DFT results

Compound & Space group & Case & Theory & Remark & Volume per atom [Å³ per atom] & measured \\
\hline
Mn6ZnGe & P-6m2 & - & r²SCAN+rVV10 & - & 14 & - \\
Sn2Ge5Se7 & R-3m & - & MACE-MPA-0 (machine-learned potential) & - & 24 & - \\
Y3PdNiCuIn3 & P-6 & - & SevenNet-0 (machine-learned potential) & - & 21 & - \\
CoNi4Si10 & C2/m & -3% uniaxial strain along [001] & PBEsol & - & 13 & - \\
V8W & I4/mmm & - & HSEsol & - & 13 & - \\
Pd15AgSn4 & P4/mmm & - & HISS & - & 16 & - \\
Rb2HfClBr5 & I4mm & - & r2SCAN & doubtful: two programs disagree under PBEsol & 34 & - \\
SrZrO3 & R3c & - & PBEsol & - & 14 & SrZrO3 (Pnma): volume = 13.79 Å³/atom (diffraction) \\